First-principles data

* BaZn2 [Imma]: rVV10 (remark: doubtful: it includes the strain energy of another functional's geometry) ΔHf -0.26 eV per atom
* Be3PbS4 [P-43m]: DFT-PBEsol harmonic mean of the directional hole effective masses 0.576 m_0
* tetragonal AlCdPt6 [P4/mmm]: DFT-PBEsol bulk modulus K 237 GPa
* Pd5Bi [Cmme], +2.25% uniaxial strain along [100], other dimensions held: DFT-HSE06 calculated E_gap 0.00 eV
* rhombohedral Pb4STe3 [R-3m], +3% biaxial strain in the (0001) plane: DFT-r2SCAN strain perpendicular to the (0001) plane -3.157 %
* triclinic Cu4P3Se4 [P-1]: DFT-HSE06 calculated E_gap 1.72 eV
* rhombohedral Sr3N2 [R-3c]: DFT-PBEsol G_VRH 26.42 GPa, polycrystalline Young's modulus (Hill) 68.87 GPa, C11 101.7 GPa, C12 50.69 GPa, C13 34.24 GPa
* Ni2GeO4 [Fd-3m]: DFT-PBEsol volume 9.8 A^3/atom
* LiGe2 [R-3m]: DFT-PBEsol N(E) within ~0.2 eV of EF 0.340 states/eV per atom, average Fermi velocity 7.532 10⁵ m/s
* tetragonal SnIn4Ni3 [P4mm]: DFT-r2SCAN calculated E_gap 0.00 eV
* rhombohedral BiRuNaSbO6 [R3], -1.2% biaxial strain in the (0001) plane: DFT-PBEsol volume 13.0 A^3/atom
* orthorhombic Co3Fe [Pmmn]: DFT-PBEsol volume 10.3 A^3/atom
* orthorhombic RuTa [Cmcm]: r2SCAN+rVV10 N(E) within ~0.2 eV of EF 0.601 states/eV per atom, average Fermi velocity 4.254 10⁵ m/s
* monoclinic PbRuLaSi [P2_1/m], +1% uniaxial strain along [010]: DFT-HSE06 N(E) within ~0.2 eV of EF 0.289 states/eV per atom, elastic strain energy 0.793 meV atom⁻¹, uniaxial stress (tension positive) 1.335 GPa
* orthorhombic AlCu2Rh2Ti3 [Pmm2], +1.6% biaxial strain in the (001) plane: DFT-PBEsol calculated E_gap 0.00 eV
* tetragonal CoRh5 [P4/mmm], -3% uniaxial strain along [001], other dimensions held: DFT-PBEsol N(E) within ~0.4 eV of EF 1.338 states/eV per atom, maximum local spin moment 1.477 μB, elastic strain energy 15.95 meV atom⁻¹, uniaxial stress (tension positive) -13.53 GPa
* FeNiAg2 [P4mm], on the lattice of FeNiCu2: DFT-PBEsol N(E) within ~0.2 eV of EF 0.625 states/eV per atom, average Fermi velocity 3.924 10⁵ m/s, spin polarisation near the Fermi level -39.75 %, maximum local spin moment 2.276 μB, magnetocrystalline anisotropy energy (positive for an easy axis) -0.035 meV atom⁻¹, magnetocrystalline anisotropy constant K (K > 0 for an easy axis) -0.509 MJ/m³
* tetragonal Al6IrSm [P4/mmm]: DFT-PBEsol (remark: not the ground state) N(E) within ~0.2 eV of EF 1.529 states/eV per atom, spin polarisation near the Fermi level 76.88 %, maximum local spin moment 5.422 μB
* trigonal Ti2NiCo6Si2 [P3m1]: SevenNet-l3i5 (machine-learned potential) volume 12.0 A^3/atom
* beta-cristobalite-type GeO2 [I-42d]: DFT-HSE06 calculated E_gap 5.66 eV; vs measured: GeO2 (amorphous): optical gap 5.63 eV
* rhombohedral graphite (C), at 2 GPa: r2SCAN+rVV10 volume 8.4 A^3/atom; vs measured: C (R-3m) at ambient pressure: volume 8.74 Å³/atom (diffraction)
* monoclinic CrBiI6 [C2]: PBEsol+DMFT calculated E_gap 1.24 eV
* cubic FeSi2 [Fm-3m], +0.5% biaxial strain in the (111) plane: DFT-r2SCAN volume 12.8 A^3/atom; vs measured: unstrained FeSi2 (P4/mmm): volume 12.88 Å³/atom (diffraction)
* tetragonal Al8Cr [I4/mmm]: DFT-PBEsol magnetization M 0.26 μB/atom